Computed values

r2SCAN meta-GGA predicts that NiCu7 (Fm-3m) has a bulk modulus K of 172 GPa.
r2SCAN meta-GGA gives Zr5Hf3ScLi18N17 (P1) a bulk modulus K of 131 GPa.
r2SCAN meta-GGA gives CuZnSc2GaO6 (P21/m) a bulk modulus K of 159 GPa.
r2SCAN meta-GGA gives Al11Zn10Cu2Pd24Ta (P-3m1) a bulk modulus K of 167 GPa.
r2SCAN+U gives scheelite-type yttrium vanadate (I41/a) a bulk modulus K of 155 GPa. As measured, it has a bulk modulus of 138 GPa (powder, high-pressure XRD).
r2SCAN+U+rVV10 gives gallium iron oxide (R-3) a bulk modulus K of 230 GPa. As measured, FeGaO3 (R3c) has a bulk modulus of 223 GPa (powder, synchrotron X-ray diffraction in a diamond anvil cell).
r2SCAN+rVV10 predicts that Sn3Te2Se (P-3m1) has a bulk modulus K of 50 GPa.
r2SCAN+rVV10 predicts that Sr5Bi3 (P63/mcm) has a bulk modulus K of 31 GPa.
r2SCAN meta-GGA predicts that Mg2Ag3Ga (Cmmm) has a bulk modulus K of 74 GPa.
r2SCAN meta-GGA predicts that Sc8C5 (C2/m) has a bulk modulus K of 101 GPa.
r2SCAN meta-GGA gives HfCrMnO7 (P-3) a bulk modulus K of 42 GPa.
r2SCAN meta-GGA predicts that Ga2Rh3Nb (P21/m) has a bulk modulus K of 220 GPa.
r2SCAN meta-GGA predicts that AcB6 (Cmmm) has a bulk modulus K of 102 GPa.
r2SCAN+rVV10 gives NiNdBN (P4/nmm) a bulk modulus K of 179 GPa.
r2SCAN+rVV10 predicts that ZnMg3N2F2 (Imm2) has a bulk modulus K of 118 GPa.
r2SCAN+rVV10 predicts that CdLi2GeSe4 (I-42m) has a bulk modulus K of 39 GPa.
r2SCAN meta-GGA gives VLi2F6 (C2/m) a bulk modulus K of 44 GPa.
r2SCAN meta-GGA gives PtNb (P4/nmm) a bulk modulus K of 224 GPa.
r2SCAN meta-GGA gives Zn8Ni10GeAs2 (P-3m1) a bulk modulus K of 75 GPa.
r2SCAN meta-GGA gives NaHf4B6Bi2 (P-3m1) a bulk modulus K of 74 GPa.
r2SCAN meta-GGA predicts that Ti2Hf2Na2O9 (P-3c1) has a bulk modulus K of 103 GPa.
r2SCAN meta-GGA gives HgWS2 (P-6m2) a bulk modulus K of 40 GPa.
r2SCAN+rVV10 predicts that AcCsO2 (P63/mmc) has a bulk modulus K of 66 GPa.
r2SCAN meta-GGA gives Ba3Tb2O8 (Cmce) a bulk modulus K of 89 GPa.